C2N2Se in Cmce, no. 64, at 2 GPa | DFT (LDA) | mean atomic volume: 16.5 Å3/atom [observed: C2N2Se (Pbca) at ambient pressure: volume = 20.38 Å³/atom (diffraction)]
zirconium molybdenum germanide (Zr2MoGe2) in P4/mbm, no. 127, +2% biaxial strain parallel to (100) | DFT-r2SCAN (remark: doubtful: the k-mesh, or the interpolation on it, may be too coarse) | N(E) within ~0.2 eV of EF: 0.297 states/eV per atom
C2Cl4N3As in Cmcm, no. 63, in the C2Cl4N3P lattice | rVV10 (remark: doubtful) | directional harmonic mean hole mass ⟨1/mh*⟩⁻¹: 1.624 m₀
cesium titanium sulfide (CsTiS2) in R3m, no. 160 | MVS | total magnetic moment per atom: 0.25 μ_B/atom
intermetallic Hf3FeNi2 in P4/mmm, no. 123 | DFT-r2SCAN | computed bandgap energy: 0.00 eV
chromium rhodium telluride (CrRh2Te4) in C2/m, no. 12, -3% biaxial strain parallel to (100) | DFT-PBEsol | mean atomic volume: 21.1 Å3/atom
Ti3TaIn2C2 in P3m1 | DFT-r2SCAN | elastic tensor component C33: 269.3 GPa | elastic tensor component C44: 102.6 GPa | Poisson's ratio νH in the Hill approximation: 0.212 | longitudinal acoustic velocity (polycrystalline average): 6.080 km/s | transverse wave speed cT in a polycrystalline solid: 3.675 km/s | ΘD (elastic): 489.5 K
NaIn3P2Te2 in P-4m2, on the lattice of AgIn3P2Te2 | SevenNet-l3i5 (machine-learned potential) | bulk modulus K: 46 GPa